Calculations on Si5GeSb8 (No. 6) (+3% uniaxial strain along [100]) with PBEsol yield a strain-induced change in total energy of 3.115 meV per atom and a σ (uniaxial, tension positive) of 0.995 GPa.
With PBEsol, we obtain for Na2TaNO6 (No. 155) a density of 3.880 g cm⁻³, an average nearest-neighbor distance of 1.679 Å, an a-axis length of 5.601 Å, a cell length c of 15.92 Å and a ⟨dNN⟩ (Ta site, 3-fold coordination) of 1.806 Å.
Calculations on Sn3SO6 (Cmcm) (at 2 GPa) with rSCAN (remark: doubtful) yield a hole effective mass (harmonic mean over directions) of 4.999 mₑ.
Experiment gives RbCl (Fm-3m) a highest zone-centre phonon of 118 cm⁻¹ (film, far-infrared transmission). Calculations on CsCl-type rubidium chloride (+3.6% uniaxial strain along [110], other dimensions held) with SevenNet-l3i5 (machine-learned potential) (remark: without LO-TO splitting) yield a top zone-centre optical mode of 86 cm^-1.
Experiment gives SiC (8H, P63mc) a band gap of 2.86 eV (indirect, exciton gap). With PBE, we obtain for silicon carbide (No. 187) a computed energy gap of 0.6 eV.
With PBE, we obtain for hcp iridium a DOS near EF (about ±0.2 eV) of 1.237 states/eV per atom and an average Fermi velocity of 5.226 10⁵ m/s.
With SevenNet-0 (machine-learned potential), we obtain for CuInAl4S8 (No. 160) (-0.5% biaxial strain in the (11-20) plane) a strain-induced change in total energy of 0.443 meV per atom and a mean in-plane normal stress in the tension-positive convention of -0.756 GPa.
With HSE06@PBE, we obtain for Ba3Hf2SnO9 (P-3m1) a computed smallest direct gap of 6.418 eV.
When ZnTiO3 (R-3) is measured, the density is 5.16 g/cm³ and a = 5.08, c = 13.933 Å (ilmenite). Calculations on ilmenite-type zinc metatitanate (No. 148) with PBE yield a density of 5.015 g cm⁻³, an average nearest-neighbor distance of 1.916 Å, an a-axis length of 5.126 Å, a cell length c of 14.08 Å and a ⟨dNN⟩ (Zn site, 6-fold coordination) of 2.157 Å.
Calculations on lithium monoarsenide (No. 123) with PW91 (remark: doubtful) yield an average Fermi velocity of 12.70 10⁵ m/s.
With MACE-MPA-0 (machine-learned potential), we obtain for HfCoNiSi2 (I-4m2) (+1.2% shear strain between [001] and [110]) a strain-induced change in total energy of 0.597 meV per atom and a shearing stress of 1.174 GPa.
Calculations on SrV2As2O10 (No. 43) with PBE+U yield a net magnetic moment μ of 0.1 μ_B/atom.
Calculations on HfPtSn (F-43m) with LDA yield a me* of 0.75 mₑ.
Calculations on aluminum vanadate (No. 113) with PBEsol yield an a-axis length of 4.526 Å, a cell length c of 5.611 Å, a density of 4.100 g cm⁻³, an average nearest-neighbor distance of 1.804 Å, a shortest Al nearest-neighbour distance of 1.806 Å and a distance from aluminum to the furthest atom in its first coordination sphere of 1.806 Å.
Calculations on Al2PAs (No. 160) (-0.5% uniaxial strain along [1-100]) with PET-OMat-S (machine-learned potential) yield a volume per atom of 22 Å^3/atom.
With PBEsol, we obtain for YGa2InN4 (I-4m2) (remark: doubtful: the gap is so narrow that the bands may be inverted) a me* of 0.06 mₑ.